Simulation summary

Compound  Symmetry  Case  Functional  Result  measured
BAl2PAs2  Imm2, No. 44  -  GW (G0W0@PBE)  theoretical E_gap 1.31 eV  -
ordered In0.5Al0.5Sb  P-4m2, No. 115  -  HSE06  theoretical E_gap 1.38 eV  -
rubidium bromide (RbBr)  F-43m, No. 216  -  PBE0  theoretical minimum vertical band gap 6.010 eV  RbBr (Fm-3m): band gap = 7.2 eV
Zr5VN6  C2/m  -  MACE-MPA-0 (machine-learned potential)  K_0 234 GPa  -
Cd3B2Pb3C2  P-6m2, No. 187  -  AM05  V/N 19.0 Å³ per atom  -
MnAgBr2  R3m  -  PBEsol  formation energy per atom -0.07 eV atom⁻¹  -
SnSi2CGe2  P3m1  at 2 GPa  LDA  V/N 17.1 Å³ per atom  -
RbSn2PCl6  P4/mmm  -1.2% biaxial strain in the (100) plane  PBEsol  average DOS within approximately ±0.2 eV of the Fermi level 1.385 states/eV per atom; strain energy per atom 2.010 meV atom⁻¹; direction-averaged in-plane stress σ_ip (positive for tension) -0.913 GPa  -
B5AlN6  R3, No. 146  -  PBEsol  orientationally averaged effective hole mass (harmonic average) 0.771 m_e  -
Fe2Si  P63/mmc  -  LDA  average DOS within approximately ±0.2 eV of the Fermi level 1.318 states/eV per atom; spin polarization ratio near the Fermi energy -31.37 %; maximum atom-resolved spin moment 1.677 Bohr magnetons  -
hexagonal close-packed nickel  -  -  LDA  average DOS within approximately ±0.2 eV of the Fermi level 1.989 states/eV per atom; spin polarization ratio near the Fermi energy -81.84 %; maximum atom-resolved spin moment 0.641 Bohr magnetons  Ni (fcc, Fm-3m): ordered moment = 0.6 μB (for Ni, 0 K, neutron diffraction)
trititanium pentaoxide (Ti3O5)  C2/m, No. 12  (100) in-plane biaxial strain of +0.5%  PBE  theoretical E_gap 0.00 eV  unstrained Ti3O5 (C2/m): band gap = 0.3 eV (single crystal, 295 K, onset of optical conductivity from polarized reflectivity)